Simulation summary

B6F2O11Sr3 in P2_1 by an optimally tuned hybrid (PBE-based, with a spin-orbit correction) → computed Eg^dir − Eg (optimally tuned hybrid) 0.00 eV
La3Mg7Sn4 in C2/m, (1 0 0) slab by r²SCAN+rVV10 → E_vac − EF 3.1 eV
IrTi6Zn in Pm-3, (2 2 1) slab by DFT (r2SCAN) → surface energy σ 2.1 J/m^2
ScSi2Zr2 in P4/mbm, (0 0 1) slab, slab: large by DFT (r2SCAN) → adsorption energy E_ads of F at the r2SCAN level -2.942 eV
As23Ir8Sb in Pm by DFT (r2SCAN) → density 8.98 g/cm³, decomposition energy ΔEd (compound minus competing phases) 11 meV/atom, cohesive energy 4.40 eV/atom
AsP3Si2Zn2 in C2, (2 0 -1) slab by r²SCAN+rVV10 → surface energy σ 1.2 J/m^2
Ni4ScSn in F-43m by DFT (r2SCAN) → density 8.29 g/cm³, decomposition energy ΔEd (compound minus competing phases) -20 meV/atom, cohesive energy 4.67 eV/atom, DOS at the Fermi level 0.72 per eV per atom
CuPd5Se8 in C2/m, slab: large by RPBE → RPBE adsorption energy difference (OH minus OOH) -3.24 eV
YTOS in I4/mmm by hybrid DFT (HSE06) → computed minimum vertical gap between the valence and conduction bands 1.96 eV [expt.: band gap 1.9 eV (Ruddlesden-Popper type layered perovskite, tetragonal, powder, UV-vis diffuse reflectance spectroscopy)]
La4O9Ra3 in Cc, (2 0 -3) slab by DFT (r2SCAN) → surface energy σ 0.7 J/m^2
luzonite-type As4Ga3In by G0W0 with spin-orbit coupling → computed bandgap 0.9 eV [expt.: In0.25Ga0.75As (alloy, F-43m): band gap 1.18 eV (film, strained on GaAs, optical measurement)]
Bi2Pb2STe4 in P-3m1 by HSE06+D3 → volume per atom 31 Å³ per atom